At the HSE06@PBE level, GaAlN2 [P3m1, trigonal] (under biaxial strain of -2.4% in the (0001) plane) shows a calculated smallest direct gap of 4.304 eV.

At the GW (G0W0@PBE) level, gallium(III) arsenide (under biaxial strain of +2.4% in the (001) plane) shows a calculated smallest direct gap of 0.938 eV. When unstrained GaAs (cubic, F-43m) is measured, the band gap is 1.4 eV (298 K).

According to PBEsol0, GeSi3 [P3m1] has a calculated smallest direct gap of 1.987 eV.

According to GW (G0W0@PBEsol), cubic potassium bismuthide [Fm-3m, cubic] has a calculated smallest direct gap of 0.662 eV.

According to HSE06@PBE, niningerite (magnesium sulphide) has a calculated smallest direct gap of 4.944 eV.

According to HSE06@PBE, zinc(II) oxide (+1% uniaxial deformation along [0001]) has a calculated smallest direct gap of 2.547 eV. When unstrained ZnO (P63mc) is measured, the band gap is 3.37 eV (powder, 10 K, photoluminescence).

At the WC level, beta-cristobalite silicon dioxide [I-42d, tetragonal] (-1% uniaxial deformation along [001]) shows a calculated smallest direct gap of 5.950 eV. Experiment gives unstrained SiO2 (P42/mnm) an optical gap of 8.75 eV (single crystal, 290 K, optical absorption threshold).

At the PBE+D3(BJ) level, aluminum nitride (at 3 GPa) shows a calculated smallest direct gap of 4.303 eV. In the lab, AlN (2H, P63mc) at ambient pressure shows a band gap of 6.2 eV (300 K).

At the GW (G0W0@PBE) level, cubic diamond (carbon) (under biaxial strain of -0.8% in the (001) plane) shows a calculated smallest direct gap of 7.316 eV. In experiments on unstrained C (Fd-3m), the smallest direct gap is 7.3 eV (ultraviolet reflectance with Kramers-Kronig analysis).

According to HSE06@PBE, cubic potassium antimonide has a calculated smallest direct gap of 1.353 eV. In experiments on K3Sb (Fm-3m), the band gap is 1.4 eV (cubic, p-type).

At the HSE06@PBE level, α-LiAlO2 [R-3m] (+0.8% biaxial strain in the (11-20) plane) shows a calculated smallest direct gap of 8.210 eV.

According to PW91, tetragonal calcium acetylide (+3% uniaxial deformation along [110]) has a calculated smallest direct gap of 2.396 eV.

According to GLLB-SC, GaBPSb [P3m1, trigonal] (under biaxial strain of +3% in the (0001) plane) has a calculated smallest direct gap of 0.723 eV.

According to GW (G0W0@PBEsol), rhombohedral sodium azide has a calculated smallest direct gap of 7.690 eV.

At the BLYP level, InAlN2 [R-3m, rhombohedral] shows a calculated smallest direct gap of 1.583 eV. As measured, Al0.5In0.5N (alloy, wurtzite, P63mc) has an optical gap of 2.56 eV (film, sputtered on sapphire, degenerate n-type 10^20-10^21 cm-3, Burstein-Moss shifted).

According to r2SCAN, half-Heusler TiRhSb [F-43m, cubic] has a calculated smallest direct gap of 1.835 eV.

According to PBEsol, KAs4O6Cl [P6/mmm] has a calculated smallest direct gap of 3.333 eV.

According to HSE06, beta-HgS [F-43m] has a calculated smallest direct gap of 0.433 eV. In the lab, HgS (F-43m) shows an optical gap of 0.54 eV (film, absorption edge from transmission and reflection).

According to RPBE, antifluorite Na2Se [Fm-3m] (+0.5% biaxial strain in the (111) plane) has a calculated smallest direct gap of 2.091 eV.

At the GW (G0W0@PBE) level, magnesia (under biaxial strain of -2.4% in the (001) plane) shows a calculated smallest direct gap of 7.486 eV. Measurements on unstrained MgO (rock salt, Fm-3m) find a band gap of 7.7 eV.

According to PBEsol, lithium nitrate [R-3c, rhombohedral] has a calculated smallest direct gap of 3.390 eV.

According to HSE06@PBE, 2H-tin(IV) sulfide (-0.75% uniaxial deformation along [1-100]) has a calculated smallest direct gap of 2.650 eV. As measured, unstrained SnS2 (CdI2 type (C6), P-3m1) has a smallest direct gap of 2.88 eV (direct transition, optical absorption).

According to GW (G0W0@PBE), rock-salt NaBr [Fm-3m] has a calculated smallest direct gap of 6.760 eV. Experiment gives it a band gap of 7.5 eV (NaCl structure, approximate value).

At the LDA level, GaBP2 [P-4m2, tetragonal] shows a calculated smallest direct gap of 0.618 eV.